Computed values

As2 Cd1 Pb1 (space group I-42d) was studied in PBEsol, where its energy of formation equals 0.1 eV/atom. RbTlK2Cd2O4 (space group P4mm) (1 + 1 superlattice) was studied in r2SCAN, where its mean electron mass equals 1.10 m_e. Within HSE06, L12 Pt3Pb is found to have a density of states within about 0.4 eV of the Fermi level of 0.221 states/eV per atom. PdPtSi (space group P4/nmm) (1 + 1 superlattice) was studied in PET-OMat-S (machine-learned potential), where its bulk modulus equals 172 GPa. Within PBEsol, cubic Nb3Sn is found to have an energy of formation of -0.2 eV/atom. In experiments on NbSn0.3333 (alloy, Pm-3n), the formation enthalpy is -21.59 kJ/mol (298 K, Knudsen effusion mass spectrometry at high temperature). Co3 Fe3 Ni2 (space group P2/m) (1 + 1 superlattice) was studied in EAM (force field), where its volume equals 11 Å³/atom. Within vdW-DF-C09, Ca2 In1 Pd2 (space group Immm) is found to have a density of states within about 0.4 eV of the Fermi level of 0.535 states/eV per atom. Al1 Co2 (space group Fd-3m) was studied in MS1 (remark: doubtful: it includes the strain energy of another functional's geometry), where its energy of formation equals -0.3 eV/atom. Ni4 Si1 (space group I4/m) was studied in v2-sregTM, where its density of states within about 0.4 eV of the Fermi level equals 1.168 states/eV per atom. Within HSE06, Hf2 N1 Ti1 (space group Cmmm) is found to have a calculated band gap of 0.0 eV. Within HSE06+D3, In2H2SeS (space group P1) (1 + 1 superlattice) is found to have a mean electron mass of 0.28 m_e. Cd1 Cs1 Mg1 Rb1 Sb2 (space group Pm) (2 + 2 superlattice) was studied in PBEsol, where its bulk modulus equals 20 GPa. Within LAK, Co1 Fe1 Si2 Y1 (space group I-4m2) is found to have a volume of 15 Å³/atom. A15 Cr3Pt (space group Pm-3n) was studied in OFR2 (remark: doubtful: it includes the strain energy of another functional's geometry), where its energy of formation equals 0.0 eV/atom. Within SevenNet-0 (machine-learned potential), Sc3SiS2 (space group Immm) is found to have a shear modulus (Hill average) of 33.89 GPa, a Young's modulus (Hill average) of 89.47 GPa, a highest zone-centre vibration of the computed cell of 354.1 cm⁻¹, a Poisson's ratio (Hill average) of 0.320, a longitudinal speed of sound in a polycrystal of 6.195 km/s and a transverse speed of sound in a polycrystal of 3.187 km/s. Within PBEsol, Co3 Ir2 (space group I4/mmm) is found to have a net moment of 0.7 μB/atom. C3 N6 Sc2 (space group C2/m) was studied in PET-OMAD-S (machine-learned potential), where its elastic Debye temperature equals 661.2 K. Nb1 W5 (space group C2/m) was studied in vdW-DF3-opt2, where its density of states within about 0.4 eV of the Fermi level equals 0.428 states/eV per atom. Within r2SCAN, O8 Si2 Sn1 Zr1 (space group P2/c) (2 + 2 superlattice) is found to have a mean electron mass of 0.59 m_e. Fe1 Mo1 Ti3 V3 (space group R3) (1 + 1 superlattice) was studied in r2SCAN, where its density of states within about 0.4 eV of the Fermi level equals 1.103 states/eV per atom. Pt1 Se4 Ta1 (space group P-3m1) (2 + 2 superlattice) was studied in LDA, where its density of states within about 0.4 eV of the Fermi level equals 0.351 states/eV per atom. Ga1 Ge1 Ni4 Sr2 (space group P21/m) (2 + 2 superlattice) was studied in r2SCAN (remark: doubtful: the average over energy may be far from the value at the Fermi level itself, and can even change the other way), where its density of states within about 0.4 eV of the Fermi level equals 0.451 states/eV per atom. Within OFR2, Pd2Pt2CoNi (space group P4mm) (1 + 1 superlattice) is found to have a density of states within about 0.4 eV of the Fermi level of 1.089 states/eV per atom, a spin polarisation near the Fermi level of -47.53 % and a largest spin moment on one atom of 2.072 μB. beta-Cr2N (space group P-31m) was studied in r2SCAN, where its lattice constant a equals 4.741 Å, its lattice constant c equals 4.378 Å, its density equals 6.898 g/cm³, its mean distance to the nearest neighbour equals 1.907 Å and its mean distance from Cr to its 3 nearest neighbours equals 1.920 Å. In the lab, Cr2N (P-31m) shows a = 4.752, c = 4.429 Å and a density of 6.51 g/cm³ (hexagonal, theoretical density).